Simulation summary

- AgCrZr2 (space group P4/mmm): revTPSS atomic volume 18.1 A^3/atom
- Al8Cu (space group I4/mmm), +1% biaxial strain in the (001) plane: HSE06 hybrid DFT computed Eg 0.00 eV
- W2B3 (space group Imm2): SevenNet-0 (machine-learned potential) E_f -0.37 eV/atom
- YFeIn (space group C2/m), at 8 GPa: GGA-PBEsol net magnetic moment μ 0.13 μB/atom
- GeS4Sc5Se (space group C2/m): r2SCAN+SOC density of states within about 0.4 eV of the Fermi energy 0.218 states/eV per atom
- P3SbSe6 (space group P21/m): r2SCAN+D3(BJ) electron band mass 0.25 m_0
- cubic lanthanum ferrite (space group Pm-3m): HISS maximum local spin moment 4.215 Bohr magnetons; vs lab value: LaFeO3 (orthorhombic perovskite, Pnma): ordered moment 3.9 μB (for Fe)
- CoNiPd (space group Imm2): GGA-PBEsol net magnetic moment μ 0.93 μB/atom
- Ni5Pt3 (space group I-4m2), on the lattice of Pt3Pd5: BEEF-vdW density of states within about 0.2 eV of the Fermi energy 1.786 states/eV per atom, spin polarization around the Fermi energy -84.90 %, maximum local spin moment 0.882 Bohr magnetons
- Pb2CdSnTe4 (space group R3m): r2SCAN meta-GGA atomic volume 32.5 A^3/atom
- GeBr3 (space group R-3), on the lattice of GeI3: DFT-LDA computed direct gap Eg,dir 2.312 eV
- O10P2TaV (space group P4mm), at 4 GPa: HSE06 hybrid DFT volumetric change -4.659 %